Calculated properties

crystal, space group, theory, volume per atom [Å³/atom], experiment
NaScV3O5, "Pm, no. 6", r2SCAN+U, 10.8, -
EuGa2O(BO3)2, C2, r²SCAN, 14.2, -
Li2CrO3, "P-1, no. 2", r2SCAN+U, 9.7, -
YNi2B2, C2/c, r2SCAN+rVV10, 11.9, -
pyrite-type palladium diantimonide, -, r²SCAN, 23.1, volume = 22.45 Å³/atom (diffraction)
InMo6S8, R-3, r²SCAN, 18.6, -
EuMg2Sb2, "P-3m1, no. 164", r²SCAN, 29.5, volume = 29.49 Å³/atom (diffraction)
AgAuBr2Cl2, "P2_1/c, no. 14", rev-vdW-DF2, 26.2, -
Y2Pt3Zn, P21/m, r²SCAN, 19.5, -
europium(II) phosphate (Eu3(PO4)2), "R-3m, no. 166", r2SCAN+rVV10, 12.5, -
CaNp2O6, "C2/c, no. 15", r²SCAN, 13.0, -
EuNbVB6, P6mm, r²SCAN, 9.7, -